crystal & space group & case & functional & remark & result & measured \\
\hline
mercury(II) fluoride (HgF$_2$) & P4$_2$/mnm & - & PBEsol+U & - & reciprocal of the direction-averaged inverse hole effective mass 2.888 m0 & - \\
RbLi2BrCl2 & Immm & +1.6% uniaxial strain along [010], other dimensions held & DFT (r2SCAN) & doubtful & reciprocal of the direction-averaged inverse hole effective mass 1.583 m0 & - \\
FeSi2 & Cmce & at 4 GPa & DFT-PBEsol & doubtful & reciprocal of the direction-averaged inverse hole effective mass 0.258 m0 & FeSi2 (Cmce) at ambient pressure: hole mass = 0.9 m_e (multi-band fit to Udono's measured conductivity) \\
demicheleite-(I) (bismuth sulfide iodide) & - & - & r2SCAN+D3(BJ) & - & reciprocal of the direction-averaged inverse hole effective mass 1.008 m0 & - \\
MgC2 & P42/mnm & -1.5% biaxial strain in the (100) plane & DFT (r2SCAN) & - & reciprocal of the direction-averaged inverse hole effective mass 1.396 m0; ΔE vs. the undeformed cell 1.405 meV/atom; average of the two in-plane principal stresses (tension taken as positive) -1.130 GPa & - \\
Cs$_3$Cl$_2$Br & P$\bar{6}$m2 & uniaxial strain ε = +0.8% along [0001] & rSCAN & doubtful & reciprocal of the direction-averaged inverse hole effective mass 4.160 m0 & - \\
WMoO$_6$ & - & 2D sheet, ε$_{biax}$ = +0.8% in plane & GLLB-SC & - & reciprocal of the direction-averaged inverse hole effective mass 1.377 m0 & - \\
C$_8$H$_8$OSe$_2$ & P$\bar{1}$ & at 2 GPa & r2SCAN+D3(BJ) & - & reciprocal of the direction-averaged inverse hole effective mass 2.110 m0 & - \\
C$_{10}$H$_{10}$Br$_6$IN$_2$P & C2/m & - & DFT (LDA) & doubtful & reciprocal of the direction-averaged inverse hole effective mass 1.335 m0 & - \\
Zr$_2$N$_2$O & I4/mmm & +2% (100) biaxial strain & DFT-PBEsol & doubtful & reciprocal of the direction-averaged inverse hole effective mass 0.775 m0 & - \\
aurous cyanide (AuCN) & R3m & - & rVV10 & - & reciprocal of the direction-averaged inverse hole effective mass 1.332 m0; C11 20.52 GPa; C12 8.47 GPa; C13 9.34 GPa; C33 628.1 GPa & - \\
Pb$_5$MgSeTe$_5$ & P3m1 & - & DFT-PBEsol & - & reciprocal of the direction-averaged inverse hole effective mass 0.122 m0 & - \\